Computed values

With r²SCAN, we obtain for gallium tungsten nitride (Ga₃WN₅) (R3m) a volumetric mass density of 7.68 g/cm³, an energy relative to competing phases of 216 meV atom⁻¹ and an atomisation energy per atom of 4.87 eV per atom. With r²SCAN, we obtain for the Zr-Mn-Pd compound ZrMnPd₆ (P4/mmm) a K_0 of 169 GPa. With r2SCAN+rVV10, we obtain for cobalt iron ruthenium sulfide (Co₂FeRuS₅) (I4̄) a magnetic moment of 0.00 μB/atom. With r2SCAN+rVV10, we obtain for tungsten rhodium phosphide (W₃RhP₂) (R3̄m) an average volume per atom of 15.0 A^3/atom. With r2SCAN+rVV10, we obtain for gold molybdenum telluride (Au₄MoTe₄) (Pca2₁) a heat of formation of -0.08 eV per atom. With r²SCAN, we obtain for indium niobium oxide (InNb₃O₆) (P6₃22) a volumetric mass density of 6.55 g/cm³, an energy relative to competing phases of 119 meV atom⁻¹ and an atomisation energy per atom of 6.27 eV per atom. Calculations on BaV2Sb2 (Pmm2) with r²SCAN yield an average volume per atom of 26.9 A^3/atom. Calculations on MnAlB4 (P6/mmm) with r²SCAN yield a magnetic moment of 0.00 μB/atom. With r²SCAN, we obtain for ZnFe₂GeN₄ (R3̄m) a largest site-resolved magnetic moment of 3.21 μ_B, a magnetization of 0.00 T and a ferromagnetic stabilization energy relative to the lowest competing magnetic order of -544 meV per magnetic atom. With r²SCAN, we obtain for Cu₂PdGeO₅ (P2₁) a volumetric mass density of 6.72 g/cm³, an energy relative to competing phases of 25 meV atom⁻¹ and an atomisation energy per atom of 4.40 eV per atom. Experimentally, GeS2 (I-42d) has a volume of 22.88 Å³/atom (diffraction). With r2SCAN+rVV10, we obtain for CdI2-type GeS₂ an average volume per atom of 19.8 A^3/atom. As measured, TiTe2 (P-3m1) has a volume of 26.76 Å³/atom (diffraction). With rev-vdW-DF2, we obtain for 1T-TiTe₂ an average volume per atom of 26.5 A^3/atom.